Calculated properties

ordered GaP$_{0.5}$Sb$_{0.5}$ (P3m1), P3m1 chemical order, 12% hetero-pairs by PBEsol -> total energy minus that of the P3m1 configuration in which 25% of pairs are unlike -1.516 meV per atom
Sr$_2$ZrAu$_3$Sb$_4$ (P$\bar{4}$m2), keeping the Sr$_2$ZrPd$_3$Sb$_4$ lattice by r²SCAN -> K$_0$ 96 GPa
CoFe$_7$B$_4$ (Amm2), P = 3 GPa by PBEsol -> near-Fermi-level density of states (DOS, window half-width ≈ 0.4 eV) 0.877 states/eV per atom, spin polarization near the Fermi level -7.94 %, largest local spin magnetic moment μ$_{spin}$ 1.804 Bohr magnetons
C$_5$H$_6$N$_2$O$_5$ (P$\bar{1}$), P = 2 GPa by vdW-DF-cx -> theoretical VBM–CBM gap 2.45 eV
AuAg$_2$In$_4$ (C2/m) by mBEEF -> theoretical VBM–CBM gap 0.00 eV
copper gallium diselenide (P4$_2$/m) by PBEsol -> atomic volume 26.1 Å³ per atom [observed: CuGaSe2 (I-42d): volume 21.76 Å³/atom (293 K, diffraction)]
Pb3Be3S2Se4 (Cm) by PBEsol -> atomic volume 24.3 Å³ per atom
ilmenite-type zinc metastannate (R$\bar{3}$) by LDA -> theoretical direct gap E$_g$,dir 1.544 eV [observed: band gap 3.7 eV (powder, optical absorption)]
PtS$_2$F$_2$ (C2/m) by r²SCAN+rVV10 -> ρ$_{calc}$ 5.264 g/cc, mean nearest-neighbor separation 1.965 Å, unit-cell edge length a 7.185 Å, lattice parameter b 3.131 Å, c lattice constant 8.797 Å, conventional-cell β 108.6 degrees
Ti$_2$SnSSe$_5$ (P3m1) by LDA (remark: doubtful: it includes the strain energy of another functional's geometry) -> formation energy per atom -0.87 eV atom⁻¹
Rb$_2$Sc$_2$Bi$_2$S (I4/mmm) by LAK -> theoretical VBM–CBM gap 0.00 eV
Co3Al4 (I4/mmm) by HSE06 -> magnetic moment 0.55 μB/atom